First-principles data

Crystal	Symmetry	System	experiment	Theory	Remark	Calculated lowest direct bandgap [eV]
K2AgAlCl6	Fm-3m	-	-	DFT (r2SCAN)	-	2.878
Pb$_{2}$BeS$_{2}$Se	P3m1	-	-	HSEsol	-	1.482
Mg3ZnO4	P-43m	-1% biaxial strain in the (001) plane	-	HSE06@PBE	-	4.319
ordered InSe$_{0.5}$S$_{0.5}$	R3m	-	-	PBE+D3(BJ)	-	0.497
SrCaZr$_{2}$O$_{6}$	P4/mmm	in the BaCaZr$_{2}$O$_{6}$ lattice	-	optB88-vdW	-	3.664
Ti2Cl3I3	Pm	+2.25% uniaxial strain along [010], other dimensions held	-	PBE+D3(BJ)	doubtful: the gap is so narrow that the bands may be crossed or inverted	0.080
anti-K2NiF4-type Ba$_{4}$Sb$_{2}$O	-	uniaxial strain ε = -1.5% along [110]	-	DFT (PBE)	-	0.635
WSSe	R3m	-	WSSe (alloy, P63/mmc): optical gap 1.77 eV (1 layer, micro-photoluminescence peak)	DFT (PBE)	-	1.823
TiSi$_{2}$O$_{6}$	C222	under 3 GPa pressure	-	hybrid DFT (HSE06)	-	6.200
gamma-MgH2	Pbcn	-	-	vdW-DF-cx	-	3.910
zinc-blende GaP	F-43m	+2% uniaxial strain along [110], other dimensions held	unstrained GaP (F-43m): smallest direct gap 2.78 eV (298 K, at zone centre)	PBE+D3	-	1.509
CdTiCl$_{6}$	-	ultrathin sheet, under an in-plane biaxial strain of +2.4%	-	DFT (PBEsol)	-	2.040